SnGe6C [P3m1], +2% uniaxial strain along [0001] by LDA → DOS near E$_F$ (about ±0.2 eV) 0.053 states/eV per atom, strain energy per atom 4.561 meV atom⁻¹, stress along the uniaxial loading direction (positive for tension) 3.533 GPa
NbHfO4 [R-3m] by SevenNet-l3i5 (machine-learned potential) → isotropic shear modulus μ (Hill approximation) 69.70 GPa, Hill Young's modulus E$_H$ 191.6 GPa, elastic stiffness constant C$_{11}$ 352.4 GPa, elastic stiffness constant C$_{12}$ 176.3 GPa, elastic stiffness constant C$_{13}$ 227.0 GPa, elastic stiffness constant C$_{33}$ 317.6 GPa
AlTlPAs [Pmm2] by GGA-PBE → calculated lowest direct bandgap 0.158 eV
W$_3$Nb$_2$ [C2/m] by r²SCAN → DOS near E$_F$ (about ±0.2 eV) 0.473 states/eV per atom
BiSbSeTe2 [Cm], +3% biaxial strain in the (001) plane by PBE+D3 → calculated band-gap energy 0.2 eV
MoWO$_6$ [P2$_1$/m] by GGA-PBE → CBM effective mass 0.50 m0
Sn [Ia-3], at 2.5 GPa by GFN1-xTB (tight binding) → average volume per atom 29 Å³/atom [measured: Sn (I41/amd) at ambient pressure: volume 27.05 Å³/atom (diffraction)]
Sb2Te3, sheet by LDA → unit-cell edge length a 4.189 Å, average nearest-neighbor distance ⟨d$_{NN}$⟩ 2.983 Å, thickness between the outermost atoms 7.291 Å
NiAs-type titanium(II) sulfide, uniaxial strain ∥ [11-20]: +3%, transverse dimensions constant by GGA-PBE → DOS near E$_F$ (about ±0.2 eV) 0.647 states/eV per atom, strain energy per atom 7.623 meV atom⁻¹, stress along the uniaxial loading direction (positive for tension) 5.473 GPa
spinel MgGa2O4 [Fd-3m] by PW91 → calculated lowest direct bandgap 3.135 eV
MoW [R3], biaxially strained by -3.6% in the (10-10) plane by GGA-PBEsol → average volume per atom 15 Å³/atom
TiSnCa$_2$O$_6$ [Pmm2] by r²SCAN → E$_f$ -2.9 eV/atom
Sn4S5Se3 [Cm], +0.8% uniaxial strain along [100] by HSE06@PBE → calculated band-gap energy 1.2 eV [measured: unstrained SnS1.25Se0.75 (alloy, P-3m1): optical gap 1.71 eV (300 K, piezoreflectance)]
GaVC2 [R3m] by GGA-PBE → wavenumber of the lowest-lying optical phonon at the Brillouin zone centre (negative if imaginary) 154.5 cm-1
TiSiN$_2$O [Cc], under 8 GPa by MS2 → calculated lowest direct bandgap 3.186 eV
delafossite cuprous aluminate [R-3m] by rVV10+U → calculated band-gap energy 2.0 eV